Computed values

Crystal, Space group, System, Functional, Remark, Cell volume per atom [Å³/atom], experiment
Na8SeS3, Pm-3m, -, PET-MAD-S 1.6+D3(BJ) (machine-learned potential), -, 23, -
Cs2PbSe2O8, R-3m, -, r²SCAN, -, 18, -
Cs2Ca2AsP, "P4mm, #99", -, PBEsol+D3(BJ), -, 33, -
InGaP2, "P3m1, #156", [1-100] axis strained uniaxially by -0.75%, GFN1-xTB (tight binding), -, 24, -
RePt3, "I4/mmm, #139", -, HSE06, -, 15, -
Ni4MgIn5Sn2, "P-42m, #111", -, PET-OMat-S (machine-learned potential), -, 20, -
ReO3-type calcium hexafluorozirconate, -, under biaxial strain of +1.6% in the (001) plane, MACE-MPA-0 (machine-learned potential), -, 21, -
Na2LaBiTe4, "P2/m, #10", -, PET-OMat-S (machine-learned potential), -, 34, -
GaAlN2, "P4/nmm, #129", P = 5 GPa, GGA-PBEsol, -, 9, -
Hf3SSe4Te, "P3m1, #156", [11-20] axis strained uniaxially by +1%, rVV10, -, 26, -
SiO2, C2, -2.4% biaxial strain in the (010) plane, non-SCC DFTB (tight binding), -, 14, unstrained SiO2 (P3221): volume 12.55 Å³/atom (diffraction)
In5N4P, R3m, at 10 GPa, SevenNet-l3i5 (machine-learned potential), -, 16, -
wurtzite BP, P63mc, -, LDA, -, 11, BP (F-43m): volume 11.77 Å³/atom (diffraction)
ZrTi3B2S2, "P3m1, #156", -, optB88-vdW, -, 14, -
Ba2SrS3, "P-3m1, #164", -, GGA-PBEsol, -, 30, -
Mg3SnS2Te2, "P3m1, #156", P = 6 GPa, LC-ωPBE+SOC, -, 26, -
Y6PO12, "R-3, #148", -, GGA-PBEsol, -, 13, -
Eu2Cu2SiGe, "P-6m2, #187", -, HISS, doubtful: it relaxed to a cell whose proportions differ from the given one's by over 8%, 23, -
Cs3PS3, "R3m, #160", -, GGA-PBEsol, -, 32, -
In2GaN3, P-3m1, +1.5% uniaxial strain along [0001], LDA, -, 11, -
KAgSnF6, "P312, #149", -, r²SCAN, -, 18, -
Ta2Ti3CN4, "P3m1, #156", -, r²SCAN, -, 10, -
Ag2Al, Cm, -, HSE06, -, 17, -
copper(III) fluoride, "C2/m, #12", under biaxial strain of -2.4% in the (001) plane, PET-OMat-S+D3(BJ) (machine-learned potential), -, 12, -